DFT results

MgZn3S3Se (space group P3m1), (11-20) surface, 3.9 Å film by MS1 -> electron affinity (EA) 2.88 eV
orthorhombic Cl2H2MgO (space group Pnma), (001) surface plane, 11.3 Å film by hybrid DFT (HSE06) -> electron affinity (EA) 2.56 eV
trigonal F6Mg2Pb (space group P-31m), (10-11) surface plane, 10.3 Å film by hybrid DFT (HSE06) -> electron affinity (EA) 2.08 eV
tetragonal Hg2SiTe4 (space group I-42m), (101) surface plane, 11.1 Å film by TM -> electron affinity (EA) 3.95 eV
Rb2CdCl2Br2 (space group I4/mmm), (001) surface, 8.4 Å film by hybrid DFT (HSE06) -> electron affinity (EA) 2.48 eV
orthorhombic ordered Mg0.2Zn0.8O (space group Immm), (010) surface plane, 8.5 Å film by TASK -> electron affinity (EA) 2.00 eV [observed: Mg0.2Zn0.8O (P63mc): electron affinity = 3.7 eV (film, UPS and UV-vis Tauc gap)]
monoclinic CLaO (space group C2/m), (010) surface plane, 7.9 Å film by DFT (r2SCAN) -> electron affinity (EA) 1.54 eV
tetragonal lithium aluminum selenide (space group I-42d), (110) surface plane, 10.3 Å film by HSEsol -> electron affinity (EA) 3.22 eV